DFT results

crystal; symmetry; case; observed; theory; result
Ir3 W1; Pm-3m; (111) surface plane, 4.5 Å thin film; -; SOGGA; surface energy σ 2.86 J/m2
Ga3 In1 N4; I-42m; (100) surface plane, 6.9 Å thin film; Ga3 In1 N4 (alloy, P63mc): band gap 2.55 eV (film, 105 nm, 295 K, optical transmission); HISS; calculated E_g (direct) 1.245 eV
Co1 Fe3 Mn1 Ni1; P4mm; (110) surface plane, 3.5 Å thin film; -; HSEsol; calculated E_gap 0.00 eV
kotulskite (palladium monotelluride); P6_3/mmc; (11-20) surface plane, 10.4 Å thin film; -; DFT-HSE06; electronic density of states near the Fermi level (within about 0.2 eV) 0.415 states/eV per atom